Calculated properties

Experiment gives PbSe (Fm-3m) a band gap of 0.28 eV (direct). clausthalite (PbSe) was studied in AK13, where its calculated bandgap equals 1.47 eV.

V2TaNbN4 (space group P3m1) was studied in HSE06 hybrid DFT, where its calculated bandgap equals 0.00 eV.

As measured, LiO (P63/mmc) has an optical gap of 3.0 eV (powder, 295 K, UV/Vis diffuse reflectance). hexagonal LiO was studied in WC, where its calculated bandgap equals 2.06 eV.

K3Sc3Se2STe3 (space group Cm) was studied in CAM-B3LYP, where its calculated bandgap equals 4.33 eV.

Within PBEsol+D3, Se2Cl (space group C2/m) is found to have a calculated bandgap of 0.64 eV.

Within HSE06 hybrid DFT, Mo4N3 (space group I4/mmm) (on the lattice of Nb4N3) is found to have a calculated bandgap of 0.00 eV.

Within BEEF-vdW, In3Au3AlAs7 (space group R3m) is found to have a calculated bandgap of 0.00 eV.

Within DD-PBE0, InGa2P2Sb (space group Imm2) (-2.25% uniaxial strain along [010]) is found to have a calculated bandgap of 0.62 eV.

Ca2PF (space group Pmmn) (+1% biaxial strain in the (001) plane) was studied in r2SCANh, where its calculated bandgap equals 2.05 eV.

Within PBEsol+DMFT, ilmenite-type NiTiO3 (+1.5% uniaxial strain along [1-100]) (remark: not the ground state) is found to have a calculated bandgap of 3.42 eV.

Within r2SCAN+D3(BJ)-ATM, HfTiAu2 (space group P4mm) is found to have a calculated bandgap of 0.00 eV.

Within HSE06 hybrid DFT, Cd2Zn2S3Se (space group Cmm2) (+2.4% uniaxial strain along [010]) is found to have a calculated bandgap of 2.22 eV.